Computed values

When ZrC (Fm-3m) is measured, the volume is 12.98 Å³/atom (298 K, diffraction).
Task: estimate the rev-vdW-DF2 result for rock-salt ZrC in Fm-3m.
Answer: volume per atom 13 Å^3/atom

Task: estimate the PBEsol result for LaAuSe$_2$ in #58.
Answer: volume per atom 27 Å^3/atom

Q: What does PET-MAD-S 1.6+D3(BJ) (machine-learned potential) give for La$_2$S$_2$Po in #12?
A: The volume per atom is 30 Å^3/atom.

Q: What does r²SCAN give for Ba2HfS4 in I4/mmm?
A: The volume per atom is 27 Å^3/atom.

Task: estimate the SOGGA11 result for Au$_2$Ni$_4$In$_2$BC in #139.
Answer: volume per atom 14 Å^3/atom

Q: What does r²SCAN give for Fr$_2$LiTl$_3$Cl$_6$ in #38?
A: The volume per atom is 37 Å^3/atom.

Q: What does MACE-MPA-0 (machine-learned potential) give for IrIn$_2$ in #12 (biaxial ε$_∥$ = +4.5%, (001) plane)?
A: The volume per atom is 22 Å^3/atom.

Q: What does SevenNet-l3i5 (machine-learned potential) give for Li2InCl3 in P-4m2 (at 4 GPa)?
A: The volume per atom is 21 Å^3/atom.

Task: estimate the HSE06 result for Cs$_2$KCo$_3$Se$_6$ in #12 (biaxial ε$_∥$ = -1.2%, (100) plane).
Answer: volume per atom 23 Å^3/atom

Q: What does PBEsol give for ordered In$_{0.2}$Al$_{0.8}$P$_{0.8}$Sb$_{0.2}$ in #160?
A: The volume per atom is 23 Å^3/atom.

Task: estimate the HSE03 result for B$_4$NAs$_3$ in #38.
Answer: volume per atom 12 Å^3/atom

Task: estimate the HSE06 result for Tl$_2$PbCl$_4$ in #12.
Answer: volume per atom 36 Å^3/atom

Task: estimate the PBEsol result for Zr$_2$CoNi in #11 (biaxial ε$_∥$ = +0.5%, (001) plane).
Answer: volume per atom 16 Å^3/atom

Q: What does SOGGA give for InGa2AlAs4 in Pmm2 (+2.4% biaxial strain in the (100) plane)?
A: The volume per atom is 25 Å^3/atom.

Task: estimate the vdW-DF3-opt1 result for NbW2C in Cmcm.
Answer: volume per atom 13 Å^3/atom

Task: estimate the WC result for ordered Cd$_{0.125}$Zn$_{0.875}$O in #156.
Answer: volume per atom 12 Å^3/atom

Task: estimate the revTPSS result for Ca$_3$SeC$_3$ in #187.
Answer: volume per atom 19 Å^3/atom

Q: What does vdW-DF-cx give for ordered Mg$_{0.5}$Zn$_{0.5}$S in #156 (uniaxial strain ε = +2% along [1$\bar{1}$00])?
A: The volume per atom is 22 Å^3/atom.

Q: What does PBEsol give for KIn$_2$ClBr$_2$ in #139?
A: The volume per atom is 33 Å^3/atom.

Q: What does PBEsol give for antiperovskite Mg$_3$NBi?
A: The volume per atom is 17 Å^3/atom.

Task: estimate the r²SCAN result for rock-salt LaO in Fm-3m (+1.5% biaxial strain in the (001) plane).
Answer: volume per atom 17 Å^3/atom

Task: estimate the r²SCAN+D4 result for rock-salt InSe in Fm-3m.
Answer: volume per atom 25 Å^3/atom

Task: estimate the r²SCAN result for Cu$_5$In in #189.
Answer: volume per atom 13 Å^3/atom

Task: estimate the r²SCAN+rVV10 result for CsScS2 in R-3m.
Answer: volume per atom 25 Å^3/atom

Task: estimate the r²SCAN result for Mg2LaCdP3 in P63/mmc.
Answer: volume per atom 24 Å^3/atom

Q: What does optB88-vdW give for LaPdSn in #187?
A: The volume per atom is 25 Å^3/atom.

Q: What does r²SCAN give for LaCeIr2Ga6 in Amm2 (+1% biaxial strain in the (001) plane)?
A: The volume per atom is 20 Å^3/atom.

Task: estimate the PBEsol result for MgCuCd$_2$Se$_4$ in #121.
Answer: volume per atom 25 Å^3/atom

Task: estimate the BEEF-vdW result for SnTe2 in P-3m1.
Answer: volume per atom 33 Å^3/atom

Q: What does OFR2 give for Pt$_6$SnPb$_5$ in #155 (biaxial ε$_∥$ = -0.75%, (0001) plane)?
A: The volume per atom is 21 Å^3/atom.

Q: What does r²SCAN+D3(BJ)-ATM give for Ga$_6$ScAlO$_{12}$ in #148?
A: The volume per atom is 10 Å^3/atom.

Q: What does HISS+SOC give for Be$_2$Si$_2$BiSb$_3$ in #5?
A: The volume per atom is 25 Å^3/atom.